Computed values

Crystal & Symmetry & Case & Method & Remark & Result & experiment \\
\hline
CsErCdTe3 & Cmcm & +0.75% uniaxial deformation along [001] & r2SCAN & - & largest spin moment on one atom 2.841 μB & - \\
YbI2 & Pnnm & +1.8% [001]/[100] shear strain & HSE06 & doubtful: two programs disagree under PBEsol; 4f levels left out & theoretical smallest direct gap 4.652 eV & - \\
PS2 & C2/m & at the lattice parameters of AsS2 & HSE06+D3 & - & theoretical band gap 1.37 eV & - \\
MoRu12 & Im-3 & - & PET-OMat-S (machine-learned potential) & - & shear modulus (Hill average) 72.41 GPa; Young's modulus (Hill average) 199.3 GPa; elastic constant C11 437.4 GPa; elastic constant C12 184.5 GPa; elastic constant C44 48.96 GPa; Poisson's ratio (Hill average) 0.376 & - \\
VSe2 & R3m & at the lattice parameters of TaSe2 & rev-vdW-DF2 & - & net moment 0.28 μB per atom & - \\
C8H6Cl2N2 & Pca2_1 & - & LDA & - & hole mass (harmonic mean over directions) 1.715 m_e & - \\
MgSnH6 & R-3 & - & PBEsol & - & mean electron mass 0.26 electron masses & - \\
ordered Mg0.6Hg0.4S0.2Te0.8 & R3m & +2% uniaxial deformation along [1-100] & HSE06 & - & theoretical smallest direct gap 1.077 eV; energy relative to the unstrained cell 1.695 meV/atom; uniaxial stress, positive in tension 0.855 GPa & - \\
SrCu3InTe4 & Ama2 & - & PBEsol & - & mean electron mass 0.50 electron masses & - \\
AlAgF6 & R-3 & -3% uniaxial deformation along [0001] & r2SCAN & - & energy relative to the unstrained cell 2.535 meV/atom; uniaxial stress, positive in tension -1.966 GPa & - \\
VMo2 & I4/mmm & - & OFR2 & - & volume 14.6 Å³ per atom & - \\
ordered PdNiGe0.5Si0.5 & P4mm & - & PET-OMat-S (machine-learned potential) & - & bulk modulus 170 GPa & - \\
C5FeS5 & C2/c & - & r²SCAN+rVV10 & - & shortest distance from Fe to its first shell of neighbours 1.768 Å; longest distance from Fe to its first shell of neighbours 1.787 Å & - \\
KCN & R3m & pressure: 5 GPa & TM & - & theoretical band gap 4.64 eV & - \\
In2GaP3 & P-4m2 & - & HSE06 & - & density 4.553 g/cm³; mean distance to the nearest neighbour 2.472 Å; lattice constant a 4.062 Å; lattice constant c 17.34 Å; mean distance from the P site to its 4 nearest neighbours 2.494 Å & - \\
CoCu & Pmma & pressure: 20 GPa & PET-OMat-S (machine-learned potential) & - & bulk modulus 260 GPa & - \\
Ba5Zn6 & P-6m2 & - & HSE06 & - & density of states within about 0.4 eV of the Fermi level 0.744 states/eV per atom; shear modulus (Hill average) 10.04 GPa; Young's modulus (Hill average) 26.04 GPa; elastic constant C11 33.28 GPa; elastic constant C12 17.37 GPa; elastic constant C13 13.14 GPa & - \\
YW4Cu3O12 & Im-3 & - & r²SCAN+rVV10 & - & energy of formation -1.86 eV per atom & - \\
36H-SiC & - & +1% biaxial (0001) strain at constant perpendicular cell length & PET-OMAD-S+D3(BJ) (machine-learned potential) & - & energy relative to the unstrained cell 3.744 meV/atom; mean in-plane stress, positive in tension 5.763 GPa & - \\
Mg4La2PtCd & Amm2 & - & PET-OMAD-S (machine-learned potential) & without LO-TO splitting & top optical phonon 269 cm⁻¹ & - \\
La2Zn17 & R-3m & - & r2SCAN & doubtful: it includes the strain energy of another functional's geometry & energy of formation -0.29 eV per atom & formation enthalpy -473 kJ/mol (give or take 0.036, at 298 K, by solution calorimetry in tin) \\
Ta5VCr2 & I4/mmm & +4.5% biaxial (110) strain at constant perpendicular cell length & r²SCAN+rVV10+SOC & - & theoretical band gap 0.00 eV & - \\
CoPtCu6 & P-6m2 & - & PBEsol & without LO-TO splitting & top optical phonon 260 cm⁻¹ & - \\
Ru5NiCu4 & P3m1 & - & SevenNet-0 (machine-learned potential) & - & energy of formation 0.20 eV per atom & - \\
cinnabar CdTe & P3121 & +1.5% shear strain between [11-20] and [1-100] & HSE06 & - & theoretical band gap 1.03 eV & unstrained CdTe (cubic, F-43m): band gap 1.45 eV \\
KLaZr2O6 & C2/m & - & r2SCAN & - & mean distance from the Zr site to its 5 nearest neighbours 2.057 Å & - \\
ordered BeHg0.5Zn0.5Se0.5Te1.5 & Pmm2 & - & HSE06 & - & energy of formation -0.48 eV per atom & - \\
CoPtAs & P4/nmm & - & HSE06 & - & theoretical band gap 0.00 eV & - \\
Cu2MoO4 & Fd-3m & - & MGGAC & - & theoretical smallest direct gap 1.359 eV & - \\
Fe7Co5PtNi & P4mm & pressure: 20 GPa & r2SCAN & - & net moment 2.17 μB per atom & - \\
Li3InSc8Ni4 & I4/mmm & - & PBEsol & - & volume 18.4 Å³ per atom & - \\
Ag3PSe4 & Pmn2_1 & biaxially strained by -0.8% in the (100) plane & r2SCAN & - & mean electron mass 0.18 electron masses & - \\